Formula & Symmetry & Functional & ΔH_f [eV per atom] & experiment \\
\hline
Nb7VO20 & Immm & GGA-PBEsol & -2.62 & - \\
Bi2CuB2O7 & P-42_1m & HSE06+D3 & -1.66 & - \\
PdV2F12 & R-3 & r2SCAN+U+rVV10 & -2.52 & - \\
MgBeSi2P4 & I-4 & HSE & -0.42 & - \\
Cd4Ti8N7 & P4mm & r²SCAN & -1.40 & - \\
CaTi2MoN4 & P6_3/mmc & r²SCAN & -1.33 & - \\
Sr53Sn27 & F-43m & r²SCAN & -0.71 & - \\
Ba10Bi4O3 & I4/mmm & r2SCAN+rVV10 & -1.74 & - \\
Ni3Pt2 & P4mm & r²SCAN & -0.07 & - \\
Sc6Ti20WC26 & Imm2 & r²SCAN & -0.85 & - \\
Nb31CrGe15B & Cm & GGA-PBEsol & -0.47 & - \\
MgV2F12 & P21 & r2SCAN+U+rVV10 & -3.01 & - \\
Ca6Ge8SbO24 & P1 & HSE & -2.17 & - \\
CsY18Au38 & Fmm2 & r²SCAN & -0.86 & - \\
Li5CoN3 & C2/m & r²SCAN & -0.42 & - \\
Hf6Hg4C5 & P-3m1 & r²SCAN & -0.76 & - \\
Nb5Ge3 & P4mm & r²SCAN & -0.28 & - \\
YThSi2 & Cmcm & r²SCAN & -0.82 & - \\
C15 ZrCo2 & Fd-3m & r²SCAN & -0.21 & formation enthalpy = -107 kJ/mol (298 K, direct synthesis calorimetry) \\
BeGa2SiN4 & Pc & r²SCAN & -1.00 & - \\
NaMg2Zr2N & P-3m1 & r²SCAN & -0.63 & - \\
BaSiF6 & R-3m & r2SCAN+rVV10 & -3.89 & formation enthalpy = -2894 kJ/mol (298 K) \\
MgSn4Se5 & R-3m & r2SCAN+rVV10 & -0.61 & - \\
BaInSe & P4/nmm & r2SCAN+rVV10 & -1.49 & - \\
Ir2CuP2Br & I4/mmm & r²SCAN & -0.48 & - \\
Sc2GeS4 & Ima2 & r²SCAN & -1.57 & - \\
Na2BaBi3ReO13 & P-3 & vdW-DF-cx & -1.50 & - \\
SrN & C2/m & r2SCAN+rVV10 & -0.74 & - \\
MgCdTe2 & P-4m2 & r2SCAN+rVV10 & -0.77 & - \\
Mn11O12 & P4/nmm & r2SCAN+U & -1.97 & - \\
KNa11Rh6F36 & P3 & r²SCAN & -2.36 & - \\
La3NTe & Pnma & r2SCAN+rVV10 & -1.32 & - \\